Calculations on Sc2CaSnO6 (R3) with HSE yield a computed band gap of 5.34 eV.

With HSE06+D3(BJ), we obtain for Ti3S3Se2Te (R3) (+1.2% uniaxial strain along [0001]) a density of states within about 0.2 eV of the Fermi level of 0.147 states/eV per atom, an energy relative to the unstrained cell of 0.501 meV/atom and a uniaxial stress, positive in tension of 0.660 GPa.

When B (β-rhombohedral, R-3m) is measured, the static permittivity is 10.6. Calculations on alpha-elemental boron (R-3m) with r²SCAN yield a static dielectric constant of 9.2.

Calculations on 3R-molybdenum(IV) selenide (ε_[1-100] = +1.5%, uniaxial) with rVV10 yield an energy relative to the unstrained cell of 2.110 meV/atom and a uniaxial stress, positive in tension of 2.103 GPa.

With PET-MAD-S 1.6 (machine-learned potential), we obtain for triclinic Ag<sub>2</sub>ZnGeTe<sub>2</sub>Se<sub>2</sub> (P1) a lowest optical phonon at the zone centre (negative if imaginary) of 27.15 cm⁻¹.

Calculations on orthorhombic cadmium platinum tin oxide (CdPtSn<sub>2</sub>O<sub>6</sub>) (Cmmm) (+1.5% [001] uniaxial strain, lateral dimensions fixed) with r²SCAN yield a density of states within about 0.2 eV of the Fermi level of 0.064 states/eV per atom, an energy relative to the unstrained cell of 2.541 meV/atom and a uniaxial stress, positive in tension of 4.237 GPa.

With r²SCAN, we obtain for orthorhombic intermetallic Rb<sub>2</sub>AuBi (Cmcm) (lattice fixed to that of Rb<sub>2</sub>AgBi) (remark: without LO-TO splitting) a highest zone-center phonon of 144 cm⁻¹.

Calculations on tetragonal intermetallic FeAu<sub>3</sub> (I4/mmm) with GGA-PBEsol yield a bulk modulus of 172 GPa.

With MACE-MPA-0 (machine-learned potential), we obtain for orthorhombic hafnium niobium tantalum germanide (Hf<sub>3</sub>NbTa<sub>4</sub>Ge<sub>4</sub>) (Amm2) a formation energy of -0.50 eV per atom.

Calculations on Ta2Nb2Pt (Cm) (+3.6% uniaxial strain along [010], other dimensions held) with BEEF-vdW yield a computed band gap of 0.00 eV.

With PET-OMat-S+D3(BJ) (machine-learned potential), we obtain for monoclinic Sr<sub>2</sub>H<sub>4</sub>SeS<sub>3</sub> (Cm) (ε_[001] = -1%, uniaxial) a volume of 21.7 Å³ per atom.

With BLYP, we obtain for rock-salt aluminium phosphide (Fm-3m) a density of states within about 0.2 eV of the Fermi level of 0.391 states/eV per atom, a mean Fermi velocity of 6.022 10⁵ m/s and an energy relative to the zinc blende structure of 495.5 meV/atom.

Experimentally, PbTe (Fm-3m) has a volume of 33.60 Å³/atom (diffraction). Calculations on rock-salt lead(II) telluride (Fm-3m) with DFT-LDA yield a volume of 32.7 Å³ per atom.

Calculations on rhombohedral indium gallium antimonide (InGa<sub>5</sub>Sb<sub>6</sub>) (R3) (ε<sub>biax</sub> = -2% in the (0001) plane) with GGA-PBEsol (remark: without LO-TO splitting) yield a highest zone-center phonon of 228 cm⁻¹.

With HSE, we obtain for rhombohedral lithium silver lead iodide (LiAgPb<sub>2</sub>I<sub>6</sub>) (R3) (at 2 GPa) a volume of 35.2 Å³ per atom.

With GGA-PBEsol, we obtain for rhombohedral strontium silver lead chloride (SrAg<sub>2</sub>PbCl<sub>6</sub>) (R-3) (at 4.5 GPa) a static dielectric constant of 9.9.

Calculations on cubic vanadium silicide (VSi) (P2<sub>1</sub>3) with DFT-LDA yield a density of states within about 0.2 eV of the Fermi level of 0.498 states/eV per atom.

With PET-MAD-S 1.6 (machine-learned potential), we obtain for CdAl2Te4 (P-42m) a bulk modulus of 33 GPa.

Calculations on hexagonal ordered Mg<sub>0.5</sub>Zn<sub>1.5</sub>Ni (P6/mmm) (lattice fixed to that of MgPd<sub>2</sub>Zn<sub>3</sub>) with r²SCAN yield a mean distance to the nearest neighbour of 2.625 Å and a mean distance from the Ni site to its 6 nearest neighbours of 2.596 Å.

With SOGGA, we obtain for monoclinic yttrium lead oxide (Y<sub>5</sub>Pb<sub>2</sub>O<sub>12</sub>) (C2/m) a density of states within about 0.4 eV of the Fermi level of 0.750 states/eV per atom.

Calculations on rhombohedral Sr<sub>4</sub>N<sub>2</sub>ClI (R-3m) with GGA-PBEsol (remark: without LO-TO splitting) yield a highest zone-center phonon of 426 cm⁻¹.

As measured, Bi2SeTe2 (R-3m) has a band gap of 0.3 eV (n-type). With vdW-DF3-opt1, we obtain for monoclinic Bi<sub>2</sub>SeTe<sub>2</sub> (C2/m) (remark: doubtful: the gap is so narrow that the bands may be crossed or inverted) a computed band gap of 0.07 eV.

Calculations on Li2GeMoN4 (I-4) (+2% biaxial strain in the (001) plane, other dimensions held) with HSE yield a computed smallest direct gap of 2.855 eV, an energy relative to the unstrained cell of 5.057 meV/atom and a mean in-plane stress, positive in tension of 3.287 GPa.

Calculations on AgZnPO4 (I-4) (-0.8% biaxial strain in the (001) plane) with PBEsol+U yield a lowest optical phonon at the zone centre (negative if imaginary) of 72.57 cm⁻¹, a mean electronic relative permittivity of 3.154, a long-wavelength refractive index (mean over directions) of 1.776 and a birefringence (extraordinary less ordinary index) of -0.004.